ZrTaNb2N4 (space group Pmm2) was studied in MACE-MPA-0 (machine-learned potential), where its ΔHf equals -1.2 eV/atom.
Within MS-B86bl, Au2AgZn (space group P4/mmm) is found to have an atomic volume of 16 Å3/atom.
In the lab, P4S5 (P21/m) shows a volume of 23.20 Å³/atom (diffraction). alpha-P4S5 was studied in PET-OMAD-S+D3(BJ) (machine-learned potential), where its atomic volume equals 20 Å3/atom.
Within PET-OMat-S (machine-learned potential), Pd3ZnO6 (space group Cmmm) (remark: without LO-TO splitting) is found to have a highest optical phonon frequency at Γ of 699 cm⁻¹.
Within LDA (VWN), ZrRhCuSi2 (space group I-4m2) is found to have an average DOS within approximately ±0.2 eV of the Fermi level of 0.508 states/eV per atom.
Pb7Sn3 (space group C2/m) (-2% (001) biaxial strain) was studied in PET-OMAD-S (machine-learned potential), where its strain energy Es equals 3.198 meV/atom and its avg. in-plane stress (+ = tension) equals -0.888 GPa.
Within DFT-PBEsol, MnFe2 (space group Cmcm) is found to have a ΔHf of -0.1 eV/atom.
TaCoGe (space group P4/nmm) (cell parameters taken from ZrCoGe) was studied in DFT-r2SCAN, where its min. optical phonon freq. at Γ (imag. as negative) equals 74.03 cm⁻¹.
Ti6SiAs (space group Pm-3) was studied in LAK, where its average DOS within approximately ±0.2 eV of the Fermi level equals 1.416 states/eV per atom.
Within DFT (LDA), Pb3GeO8 (space group P-4m2) is found to have an average DOS within approximately ±0.4 eV of the Fermi level of 0.114 states/eV per atom.
Within WC, Rb2SeCl4IBr (space group I4mm) (remark: doubtful: it includes the strain energy of another functional's geometry) is found to have a mixing energy relative to Rb2SeCl4Br2 and Rb2SeCl4I2 in the I4/mmm structure of 3.476 meV/atom.
Within MACE-MPA-0 (machine-learned potential), Ta4Cr3 (space group I4/mmm) is found to have a C44 of 68.34 GPa, a Poisson's ratio νH in the Hill approximation of 0.336, an aggregate compressional wave velocity VP of 5.148 km/s, a vt (polycrystal) of 2.556 km/s and a θD from elastic constants of 343.1 K.